Relaxed structures from a DFT study of InGaZnO4 (R3m) with V on 11.1% of the Ga sites (1.4×10²¹ cm⁻³); crystal with Ga and Zn in separate layers, periodic array of neutral dopants, at the undoped r2SCAN lattice

They can include metastable forms, forms that only their symmetry keeps from distorting, and reference structures, such as a clean host or a free molecule. Many lattices were held, and may come from another functional.

A doped cell (8 Ga, 9 In, 36 O, 1 V and 9 Zn atoms, net moment 1.9 μB), relaxed in r2SCAN on the undoped crystal's lattice:
63
Lattice="-4.966 8.6013 0 9.932 0 0 4.966 -0.9557 -8.5883" pbc="T T T"
O 8.277 6.691 -8.106
O 4.967 0.949 -8.03
O 11.586 0.949 -8.03
O 8.277 0.957 -8.031
O 3.311 3.824 -8.033
O 6.627 3.823 -8.026
O 9.926 3.823 -8.026
O 1.651 6.693 -8.027
O 4.97 6.693 -8.027
Ga 4.968 0.965 -6.057
Ga 8.277 0.957 -6.061
Ga 11.585 0.965 -6.057
O 3.311 1.912 -6.088
O 6.622 1.911 -6.08
O 9.931 1.911 -6.08
Ga 3.311 3.823 -6.061
Ga 6.617 3.816 -6.055
Ga 9.936 3.816 -6.055
O 1.655 4.778 -6.081
O 4.966 4.778 -6.081
O 8.277 4.772 -6.059
Ga 1.664 6.689 -6.057
Ga 4.957 6.689 -6.057
V 8.277 6.691 -6.135
O 3.311 7.649 -6.081
O 0.007 7.651 -6.055
O 6.615 7.651 -6.055
O 1.658 0.963 -4.11
O 4.963 0.963 -4.11
O 8.277 0.957 -4.111
O 0 3.822 -4.108
O 3.311 3.819 -4.11
O 6.621 3.822 -4.108
O -1.655 6.686 -4.075
O 1.659 6.687 -4.111
O 4.962 6.687 -4.111
In 3.311 1.912 -3.03
In 6.621 1.914 -3.04
In 9.932 1.914 -3.04
In 1.654 4.777 -3.039
In 4.967 4.777 -3.039
In 8.277 4.786 -3.031
In -0.009 7.641 -3.048
In 3.311 7.645 -3.041
In 6.63 7.641 -3.048
O 3.311 0.009 -1.971
O 6.615 0 -1.996
O 9.938 0 -1.996
O 1.654 2.868 -1.975
O 4.968 2.868 -1.975
O 8.277 2.867 -1.977
O 0.012 5.731 -1.97
O 3.311 5.73 -1.99
O 6.609 5.731 -1.97
Zn 0.018 0.008 -0.04
Zn 3.311 0.002 -0.008
Zn 6.603 0.008 -0.04
Zn 1.656 2.867 -0.008
Zn 4.966 2.867 -0.008
Zn 8.277 2.867 -0.008
Zn 0.003 5.734 -0.007
Zn 3.311 5.714 -0.034
Zn 6.619 5.734 -0.007

A doped cell (8 Ga, 9 In, 36 O, 1 V and 9 Zn atoms, net moment 1.9 μB), relaxed in r2SCAN on the undoped crystal's lattice:
63
Lattice="-4.966 8.6013 0 9.932 0 0 4.966 -0.9557 -8.5883" pbc="T T T"
O 8.277 6.686 -8.083
O 4.971 0.96 -8.036
O 8.277 0.961 -8.033
O 11.583 0.96 -8.036
O 3.311 3.822 -8.038
O 6.624 3.817 -8.035
O 9.929 3.816 -8.035
O 1.656 6.69 -8.036
O 4.965 6.69 -8.036
Ga 4.97 0.964 -6.067
Ga 8.277 0.957 -6.064
Ga 11.584 0.964 -6.068
O 3.311 1.911 -6.084
O 6.623 1.911 -6.071
O 9.931 1.91 -6.071
Ga 3.31 3.822 -6.069
Ga 6.617 3.815 -6.068
Ga 9.935 3.814 -6.068
O 1.654 4.778 -6.083
O 4.967 4.778 -6.082
O 8.276 4.771 -6.098
Ga 1.662 6.69 -6.066
Ga 4.958 6.69 -6.066
O 0.005 7.65 -6.103
O 3.31 7.648 -6.081
O 6.616 7.65 -6.103
V 8.276 6.688 -6.005
O 1.659 0.946 -4.116
O 4.963 0.947 -4.115
O 8.276 0.953 -4.111
O -0.009 3.829 -4.113
O 3.31 3.821 -4.119
O 6.63 3.829 -4.113
O -1.656 6.689 -4.052
O 1.647 6.695 -4.114
O 4.973 6.695 -4.114
In 3.31 1.912 -3.048
In 6.62 1.911 -3.05
In 9.933 1.911 -3.05
In 1.655 4.779 -3.049
In 4.966 4.778 -3.049
In 8.277 4.771 -3.003
In 0.006 7.649 -3.007
In 3.31 7.645 -3.036
In 6.615 7.65 -3.007
O 3.31 0.013 -1.971
O 6.622 0.007 -1.984
O 9.93 0.007 -1.983
O 1.655 2.867 -1.991
O 4.966 2.866 -1.991
O 8.277 2.858 -1.979
O 0.011 5.729 -1.971
O 3.31 5.728 -1.995
O 6.61 5.728 -1.971
Zn 3.31 0.005 -0.004
Zn 1.657 2.867 -0.023
Zn 4.965 2.866 -0.023
Zn 8.277 2.862 -0.009
Zn 0.006 5.734 -0.003
Zn 3.311 5.743 -0.019
Zn 6.615 5.733 -0.003
Zn 1.667 8.598 -0.008
Zn 4.954 8.598 -0.008

A doped cell at another concentration (Ga3In4VZn4O16, net moment 2 μB), relaxed in r2SCAN on the undoped crystal's lattice:
{"group": "R3m", "cell": {"a": 6.621, "c": 25.765}, "sites": [["Ga", "9b", 0.0004, 0.5002, 0.068], ["In", "3a", 0, 0, 0.2838], ["In", "9b", 0.1672, 0.3344, 0.6182], ["O", "3a", 0, 0, 0.1478], ["O", "3a", 0, 0, 0.4028], ["O", "3a", 0, 0, 0.5768], ["O", "3a", 0, 0, 0.9916], ["O", "9b", 0.0012, 0.5006, 0.9927], ["O", "9b", 0.0024, 0.5012, 0.4017], ["O", "9b", 0.1667, 0.3335, 0.9101], ["O", "9b", 0.1669, 0.3338, 0.478], ["V", "3a", 0, 0, 0.0715], ["Zn", "3a", 0, 0, 0.5005], ["Zn", "9b", 0.0032, 0.5016, 0.5011]]}

A doped cell at another concentration (3 Ga, 4 In, 16 O, 1 V and 4 Zn atoms, net moment 2 μB), relaxed in r2SCAN on the undoped crystal's lattice:
28
Lattice="-3.3106 5.7342 0 6.6213 0 0 0 -3.8228 -8.5883" pbc="T T T"
O 1.651 0.959 -8.085
O -0.004 -1.908 -8.042
O 3.308 -1.907 -8.041
O -1.66 0.959 -8.041
Ga -0.004 -1.909 -6.075
Ga 3.306 -1.91 -6.075
O 1.651 -0.965 -6.104
O 4.961 -0.953 -6.079
Ga -1.659 0.959 -6.075
O -0.013 1.919 -6.103
O 3.317 1.92 -6.104
V 1.652 0.958 -6.007
O 1.651 0.956 -4.062
O 4.963 0.965 -4.12
O -0.011 3.819 -4.119
O 3.313 3.818 -4.119
In 1.651 -0.962 -3.018
In 4.962 -0.956 -3.049
In -0.008 1.915 -3.019
In 3.313 1.914 -3.019
O -0.009 -0.003 -1.988
O 3.312 -0.004 -1.988
O -1.659 2.867 -1.971
O 1.652 2.873 -1.988
Zn 3.319 -0.003 -0.013
Zn 6.604 -0.003 -0.014
Zn -1.659 2.872 -0.003
Zn 1.652 2.885 -0.014
